[PBEsol+DMFT] orthorhombic CoIr3Si2 (space group Pmc21), (110) facet, t_film = 6.9 Å: largest lasting moment of a d shell in the paramagnet = 0.681 μB, largest instantaneous moment of a d shell = 1.537 μB, mass enhancement of the quasiparticles = 1.476
[r²SCAN+rVV10] rhombohedral calcium nitride hydride (space group R-3m), (11-20) facet, t_film = 14.1 Å: electron affinity = 1.5 eV
[r2SCAN meta-GGA] tetragonal Ni5Pt4Ir (space group P4/mmm), (101) facet, t_film = 10.6 Å: work function = 4.7 eV
[DFT (PBEsol)] monoclinic Sc3As2S (space group C2/c): density of states within about 0.4 eV of the Fermi level = 0.316 states/eV per atom
[rMS-RPBEl] trigonal Ga2Pd3Hf (space group P-3m1), neutral Pd monovacancy (next to 7 Ga, 1 Hf and 6 Pd), supercell size: 36 atoms: density of states within about 0.4 eV of the Fermi level = 0.437 states/eV per atom
[HSE06 hybrid DFT] RhMnTe, (110)-oriented film, approximately 11 Å thick, indexed in the unit cell of the ordered structure: net moment = 1.4 μB per atom
[TASK] orthorhombic gallium niobate (space group Pnc2), (010) facet, t_film = 9.3 Å: ionization potential = 9.1 eV
[HSE06 hybrid DFT] tetragonal calcium tungstate (space group I41/amd), N dopant on an O site, 1 of 24 replaced: substitution energy = 5.3 eV
[optB88-vdW] cubic InAu2Ca (space group Fm-3m), Hg dopant on an Au site, 1 of 16 replaced (remark: doubtful: it includes the strain energy of another functional's geometry): substitution energy = 0.5 eV
[GAM] monoclinic SnFe8Hf3 (space group Cm): density of states within about 0.4 eV of the Fermi level = 0.610 states/eV per atom, spin polarisation near the Fermi level = -20.86 %, largest spin moment on one atom = 2.308 μB
[PBEsol+D3] monoclinic AgCa5 (space group C2/m), (100) facet, t_film = 12.1 Å (remark: doubtful): density of states within about 0.2 eV of the Fermi level = 1.258 states/eV per atom
[rev-vdW-DF2] rhombohedral Ti5Si (space group R32), neutral interstitial N, Ti-rich limit, 24-atom supercell (remark: doubtful: it includes the strain energy of another functional's geometry): defect formation energy = -2.5 eV
[HSE06 hybrid DFT] rhombohedral Al6C3N2 (space group R-3m), Br dopant on a C site (4-fold site), 1 of 9 replaced: calculated gap between filled and empty levels = 0.000 eV
[DFT (PBEsol)] hexagonal gadolinium oxide (space group P-3m1), As dopant on an O site (4-fold site), 1 of 18 replaced: calculated widest gap near the Fermi level = 1.952 eV, calculated gap between filled and empty levels = 0.031 eV [observed: undoped Gd2O3 (Ia-3): band gap 5.4 eV (at an unstated temperature)]
[r²SCAN+D3(BJ)] triclinic NbS2F2 (space group P-1), neutral F monovacancy (site 1 of 2), 30 atoms per supercell, pure elements as reference: defect formation energy = 5.1 eV
[optB88-vdW] hexagonal SnPt2Sc (space group P63/mmc), Ga dopant on a Sn site, 1 of 8 replaced (remark: doubtful: it includes the strain energy of another functional's geometry): substitution energy = -0.3 eV
[PET-OMat-S (machine-learned potential)] tetragonal praseodymium oxytelluride (space group I4/mmm): volume = 22 Å³ per atom [observed: volume 21.16 Å³/atom (diffraction)]
[HSE06 hybrid DFT] tetragonal PdFeP (space group P4/nmm), (100) facet, t_film = 5.4 Å: density of states within about 0.2 eV of the Fermi level = 0.344 states/eV per atom, spin polarisation near the Fermi level = 50.72 %, largest spin moment on one atom = 2.951 μB
[r2SCAN meta-GGA] RbHoS2 (space group R-3m), (11-20) surface, 6.0 Å film (remark: not the ground state): net moment = 1.0 μB per atom
[HSE06 hybrid DFT] ZnSr2O2I2, Cl dopant on an O site in a sheet, 1 of 8 replaced: calculated widest gap near the Fermi level = 2.908 eV, calculated gap between filled and empty levels = 0.000 eV
[r2SCAN meta-GGA] Rb2KMnF6 (space group I4/m), S substituting for F (4-fold site), 1 in 18: net spin moment of the cell = 11 μB, largest spin moment on one atom = 3.424 μB
[PET-MAD-S 1.6 (machine-learned potential)] rhombohedral PtV3Hf2 (space group R-3m), neutral Pt-on-Hf antisite defect, 24 atoms per supercell, pure elements as reference: defect formation energy = -0.5 eV
[PET-OMat-S (machine-learned potential)] Ti8CO4 (space group P-4m2), neutral Ti vacancy (next to 3 O), 26-atom cell, from the pure elements: defect formation energy = 1.7 eV
[HSE06 hybrid DFT] triclinic MoTaZr2C4 (space group P1), neutral Ta-on-Mo antisite defect, supercell size: 32 atoms: density of states within about 0.4 eV of the Fermi level = 0.266 states/eV per atom